Computed values

r2SCAN+rVV10 predicts that Bi4Si3S12 (I-43d) has a calculated direct band gap of 1.98 eV.

HSE06 gives LiZnSb (lithium zinc antimonide) (F-43m, #216) a calculated direct band gap of 1.60 eV and a calculated Eg (with SOC) of 0.91 eV.

r2SCAN gives Cs2PbHf2O6 (R3, #146) a calculated direct band gap of 3.44 eV.

HSE06 predicts that BiMg2ScMo6O24 (Pc) has a calculated direct band gap of 3.23 eV.

HSE06 predicts that BN (boron nitride) (P3m1, #156) has a calculated direct band gap of 8.22 eV. Experiment gives BN (hexagonal (layered), P63/mmc) a smallest direct gap of 6.42 eV (film, 300 K, photocurrent excitation spectroscopy).

HSE06 gives AgAl5Te8 (P-42m, #111) a calculated direct band gap of 1.69 eV.

HSE06 predicts that chalcopyrite BeSiAs2 (I-42d, #122) has a calculated direct band gap of 1.67 eV, a calculated Eg (with SOC) of 1.54 eV, a density of 4.12 g/cc and a ΔE vs. competing phases of -111 meV atom⁻¹.

HSE06 predicts that SnTe (P213) has a calculated direct band gap of 1.24 eV and a calculated Eg (with SOC) of 1.12 eV. Experimentally, SnTe (Fm-3m) has a band gap of 0.2 eV. Experimentally, SnTe (NaCl type, Fm-3m) has a band gap of 0.18 eV (at L).

HSE06 gives LiTiIO6 (R-3, #148) a calculated direct band gap of 4.20 eV and a calculated Eg (with SOC) of 3.98 eV.

r2SCAN gives ordered AlGe0.5Si0.5AsO6 (Cmm2, #35) a calculated direct band gap of 3.00 eV.

HSE06 predicts that ThHfN2Te (Pmmm, #47) has a calculated direct band gap of 1.79 eV.

HSE06 gives BeTe (beryllium telluride) (P6_3mc, #186) a calculated direct band gap of 3.76 eV, a calculated Eg (with SOC) of 2.55 eV, a density of 5.08 g/cc and a ΔE vs. competing phases of -498 meV atom⁻¹. In the lab, BeTe (F-43m) shows a smallest direct gap of 4.1 eV (298 K) and a density of 5.09 g/cm³. In the lab, BeTe (zincblende, F-43m) shows a band gap of 2.7 eV.

HSE06 gives (CS2)(S12) (R-3m, #166) a calculated direct band gap of 3.50 eV.

HSE06 predicts that CaAu2HfO4 (P2/m, #10) has a calculated direct band gap of 3.10 eV and a calculated Eg (with SOC) of 2.82 eV.

HSE06 predicts that ZnScGaO4 (P2/m, #10) has a calculated direct band gap of 4.34 eV and a calculated Eg (with SOC) of 4.26 eV.

HSE06 predicts that AlO(OH) (aluminum oxyhydroxide) (C2/m, #12) has a calculated direct band gap of 6.82 eV.